Simulation summary

Q: What does DFT-PBE give for Ba2SrZr3O9 [P-3m1]?
A: The V/N is 15.0 A^3/atom.

Task: estimate the PBE+D3(BJ) result for Mo2S3Se [Cm].
Answer: V/N 17.9 A^3/atom

Q: What does PBE+D3(BJ) give for BiSbSe2Te [R3m]?
A: The V/N is 28.8 A^3/atom.

Task: estimate the DFT-PBEsol result for AsCs3I9Sb [No. 156].
Answer: V/N 42.4 A^3/atom

Q: What does DFT-r2SCAN give for GaLu3O6 [No. 148]?
A: The V/N is 12.8 A^3/atom.

Task: estimate the DFT-r2SCAN result for wurtzite CdS [No. 186].
Answer: V/N 25.5 A^3/atom
Experimentally, CdS (P63mc) has a volume of 25.12 Å³/atom (diffraction).

Task: estimate the PET-OMat-S (machine-learned potential) result for SnGe [R-3m].
Answer: V/N 30.4 A^3/atom

Q: What does CHGNet 0.3.0 (machine-learned potential) give for Cu?
A: The V/N is 11.8 A^3/atom.
Experimentally, Cu (Fm-3m) has a volume of 11.50 Å³/atom (diffraction).

Q: What does DFT-PBE give for chalcopyrite AlCuS2?
A: The V/N is 18.8 A^3/atom.
As measured, AlCuS2 (I-42d) has a volume of 18.38 Å³/atom (diffraction).

Task: estimate the DFT-PBE result for PbSnTe2 [No. 12].
Answer: V/N 34.2 A^3/atom

Task: estimate the SevenNet-l3i5 (machine-learned potential) result for As2Br3Ca6Cl2I [No. 25].
Answer: V/N 30.3 A^3/atom

Q: What does DFT-PBEsol give for Au2Mn [No. 139]?
A: The V/N is 16.2 A^3/atom.

Task: estimate the DFT (LDA) result for NbTe4W [No. 31].
Answer: V/N 25.0 A^3/atom

Task: estimate the DFT-r2SCAN result for MoNW [No. 74].
Answer: V/N 12.1 A^3/atom

Q: What does optB88-vdW give for HfSe4Zr [No. 12]?
A: The V/N is 25.9 A^3/atom.

Task: estimate the PBEsol+D3(BJ) result for FLuO [No. 166].
Answer: V/N 12.1 A^3/atom

Q: What does PET-OMat-S (machine-learned potential) give for Ge3Si [P63mc]?
A: The V/N is 22.9 A^3/atom.

Task: estimate the PET-OMAD-S (machine-learned potential) result for In4Te3 [No. 166].
Answer: V/N 29.2 A^3/atom
Experimentally, In4Te3 (Pnnm) has a volume of 31.62 Å³/atom (diffraction).

Task: estimate the DFT-PBEsol result for Ge3Pt4SiTi4 [No. 215].
Answer: V/N 17.1 A^3/atom

Task: estimate the PW91 result for C3NZr4 [No. 221].
Answer: V/N 12.8 A^3/atom

Q: What does optB88-vdW give for Cu2O [No. 224]?
A: The V/N is 13.3 A^3/atom.
In experiments on it, the volume is 12.96 Å³/atom (diffraction).

Task: estimate the DFT-PBE result for Al3GaIn4O12 [No. 146].
Answer: V/N 10.8 A^3/atom

Task: estimate the DFT-PBE result for ClF3Li4 [No. 221].
Answer: V/N 10.9 A^3/atom

Task: estimate the PET-MAD-S 1.6+D3(BJ) (machine-learned potential) result for Br5Cl3Zr2 [No. 1].
Answer: V/N 30.6 A^3/atom

Task: estimate the DFT-PBEsol result for Hg6MgSSeTe6Zn [No. 160].
Answer: V/N 31.5 A^3/atom

Q: What does DFT-PBEsol give for Cd3MgS6Zn2 [No. 5]?
A: The V/N is 22.4 A^3/atom.

Q: What does PET-OMat-S+D3(BJ) (machine-learned potential) give for Ga2SeTe [No. 187]?
A: The V/N is 27.2 A^3/atom.

Q: What does DFT-PBE give for NbTaTe8 [No. 89]?
A: The V/N is 31.2 A^3/atom.

Q: What does PET-OMAD-S (machine-learned potential) give for Ge2MoSi4W2 [No. 42]?
A: The V/N is 13.9 A^3/atom.

Task: estimate the DFT (LDA) result for 2H beta-GaSe.
Answer: V/N 24.1 A^3/atom
In the lab, it shows a volume of 24.13 Å³/atom (diffraction).

Q: What does DFT-PBEsol give for Na2SSe2 [No. 36]?
A: The V/N is 23.0 A^3/atom.

Task: estimate the DFT-r2SCAN result for Si11Sn [No. 5].
Answer: V/N 21.1 A^3/atom